AgPd₅Se₈ (No. 216) was studied in DFT (r2SCAN), where its calculated bandgap energy equals 0.0 eV. Ca₃Ga₂P₄ (No. 15) was studied in DFT (r2SCAN), where its formation energy per atom equals -1.0 eV/atom. Hg₃Zr₅ (111) (No. 140) was studied in DFT (r2SCAN), where its surface energy σ equals 1.6 J m⁻². Within DFT (r2SCAN), B₃Pd₇ (0001) (No. 186) is found to have a surface energy σ of 1.6 J m⁻². Within DFT (PBEsol), NaBa7(O2)8 (I4mm) is found to have a cell volume per atom of 16 Å^3/atom. Within r2SCAN+U, Ba₂CoO₅Y (No. 14) is found to have a shear modulus of elasticity of 40 GPa and an elastic modulus of 104 GPa. bismuth tantalate (No. 2) was studied in r2SCAN+rVV10, where its cell volume per atom equals 13 Å^3/atom. When BiTaO4 (Pnna) is measured, the volume is 13.72 Å³/atom (diffraction). Co₅GaMn₄ (No. 123) was studied in DFT (r2SCAN), where its cell volume per atom equals 12 Å^3/atom.